DFT results

KAgSiO3 in C2/c, no. 15, (001) facet, film thickness 10.0 Å | PBE0@PBE | electron affinity (EA): 1.14 eV
Au2Hg6S3O in Pmm2 | PBE+D3(BJ) | formation energy per atom: -0.01 eV/atom
NiSi, (001)-oriented film, thickness of about 11 Å, with substitution of the outermost Ni by Pt | r²SCAN | D(E) averaged from about 0.2 eV below to about 0.2 eV above EF: 0.300 states/eV per atom
zinc-blende CdSe, (110) facet, film thickness 4.3 Å | LDA | E_vac − E_VBM: 5.92 eV [expt.: CdSe (wurtzite, P63mc): ionisation energy 6.62 eV ((110) face, photothreshold)]
Co2CSe in Pmn2_1, no. 31, (100) facet, film thickness 7.0 Å | AM05 | electron work function: 5.13 eV
Al3PAsSb in Cm, no. 8, Te_Sb, site fraction 1/6 | GGA-PBEsol | a-axis lattice constant: 13.47 angstrom | lattice constant b: 4.068 angstrom | c-axis lattice parameter: 5.757 angstrom | doped-site bond distance d_avg, averaged over the 4 nearest neighbours: 2.715 angstrom | atomic volume change ΔΩ/Ω0: -0.386 %
CaCuP in P6_3/mmc, no. 194, (11-20) facet, film thickness 6.0 Å | r²SCAN | theoretical Eg: 0.78 eV [expt.: CaCuP (hexagonal, planar Cu-P sheets, P63/mmc): band gap 0.9 eV (film, optical transmission and reflection)]
AgInAsI in R3m, no. 160 | LDA | a-axis lattice constant: 4.300 angstrom | c-axis lattice parameter: 22.21 angstrom | D_calc: 5.945 g cm⁻³ | average nearest-neighbor distance: 2.579 angstrom | closest atom–atom distance: 2.466 angstrom
ordered Hf0.25Zr0.25Ti0.5O2 in Cm, no. 8, neutral V_O (site 2 of 8), simulation box of 36 atoms | GGA-PBEsol | average displacement of first-nearest-neighbor atoms away from the defect site: 0.015 angstrom | largest atomic shift in the host crystal: 0.150 angstrom
CdZn2S3 in I-4m2, (100) surface, 3.9 Å film | PBEsol+D3(BJ) | electron affinity (EA): 3.51 eV
4H-ZnS, In_Zn (site 2 of 2), x_In = 6.25% | HSE (remark: doubtful) | theoretical largest Eg near the Fermi energy: 2.353 eV | M_tot per cell: 0.500 Bohr magnetons | maximum local spin moment: 0.107 Bohr magnetons [expt.: undoped ZnS (4H, P63mc): band gap 3.85 eV]
cubic TiS2 in Fd-3m, no. 227 | PET-MAD-S 1.6 (machine-learned potential) | atomic volume: 19.6 A^3/atom [expt.: TiS2 (C2/m): volume 39.12 Å³/atom (diffraction)]
V2MnFe in P4/mmm, (110) surface, 8.0 Å film | LDA (remark: doubtful: it includes the strain energy of another functional's geometry) | surface energy σ: 3.11 J/m2
Zr2HfNbO8 in I-42m | AM05 (remark: doubtful) | D(E) averaged from about 0.4 eV below to about 0.4 eV above EF: 0.338 states/eV per atom
PbPd2As2 in P4/nmm, no. 129, (100) facet, film thickness 8.8 Å | GGA-PBEsol | D(E) averaged from about 0.2 eV below to about 0.2 eV above EF: 0.548 states/eV per atom
CoCuAl2 in P4/mmm, no. 123, (110) facet, film thickness 12.2 Å | GGA-PBEsol | D(E) averaged from about 0.2 eV below to about 0.2 eV above EF: 0.493 states/eV per atom | spin polarisation in the vicinity of the Fermi level: -12.68 % | maximum local spin moment: 0.486 Bohr magnetons